Computed values

When La$_{2}$Mn$_{2}$O$_{3}$Se$_{2}$ [I4/mmm] (moments aligned ferromagnetically) is calculated with PBE, the lattice constant a is 4.148 Å, the c lattice constant is 19.07 Å, the D$_{calc}$ is 6.008 g cm⁻³ and the avg. NN distance r$_{NN}$ is 2.378 Å. Experimentally, La2Mn2O3Se2 (I4/mmm) has a = 4.129, c = 18.781 Å (powder, 12 K, combined X-ray/neutron Rietveld refinement).
When Cu$_{6}$CSe [P$\bar{6}$m2] (pressure: 12 GPa) is calculated with PBEsol, the lattice constant a is 3.898 Å, the c lattice constant is 6.930 Å, the D$_{calc}$ is 8.600 g cm⁻³, the avg. NN distance r$_{NN}$ is 2.128 Å and the avg. 1NN shell distance (Cu site) is 2.310 Å.